How well do first-principles methods describe CeTiGe (I4/mmm)?

Lattice constant c. Measurements give 15.909 Å (polycrystal, X-ray powder diffraction). Calculations give 15.75 Å with GGA-PBEsol.

Lattice constant a. In the lab it is 4.149 Å (polycrystal, X-ray powder diffraction). Calculations give 3.983 Å with GGA-PBEsol.